First-principles data

1. WSSe (space group P-6m2), Cr substituting for W (next to 6 Se), 1 in 12: PBE+D3(BJ) (remark: doubtful) a-axis length 3.208 Å, cell length c 24.89 Å, ⟨d⟩ from the doped site to its 6 NNs 2.440 Å, per-atom volume change ΔV/V0 -0.708 %
2. rhombohedral Cd2SeTe (space group R3m), selenium-site phosphorus (P_Se), 1 in 7: vdW-DF-cx substitution energy 1.6 eV
3. monoclinic HfZrO4 (space group P21/c), (001) surface plane, 10.7 Å film: PBE electron affinity χ 2.9 eV
4. tetragonal Ga3As2P (space group I-4m2), (100) surface plane, 6.0 Å film: r²SCAN+rVV10 ionisation energy 5.3 eV
5. monoclinic TaNSe (space group P21/c): PBEsol formation energy -0.9 eV per atom
6. orthorhombic Nb2AsP (space group Imm2), (010) surface plane, 6.8 Å film: PET-OMat-S (machine-learned potential) surface formation energy 2.3 J m⁻²
7. marcasite-type RuSb2 (space group Pnnm), (010) surface, 16.7 Å film: HSE06 (remark: doubtful: the step to a band edge, which was taken from another method's bands, may not hold here) calculated band gap 0.2 eV [measured: bulk RuSb2 (marcasite, Pnnm): band gap 0.29 eV (single crystal, electrical resistivity)]
8. Ru (space group Fm-3m): PBE isotropically averaged Drude plasma energy 10.37 eV, bulk resistivity × MFP, directional mean 3.547 10⁻¹⁶ Ω m², polycrystalline Poisson's ratio ν (Hill average) 0.254, longitudinal wave velocity of the polycrystalline aggregate 6.739 km s⁻¹, transverse sound velocity vt of the polycrystalline aggregate 3.870 km s⁻¹, θD from the mean sound velocity 533.3 K [measured: Ru (P63/mmc): product of resistivity and mean free path 5.06 10⁻¹⁶ Ω m² (film, by Fuchs' model, Fuchs-Sondheimer fit of resistivity against thickness); Ru (hcp, P63/mmc): Poisson's ratio 0.25 (298 K, annealed), longitudinal speed of sound 6530 m/s (293 K), transverse speed of sound 3740 m/s; Ru (hexagonal, P63/mmc): Debye temperature 600 K (approximate)]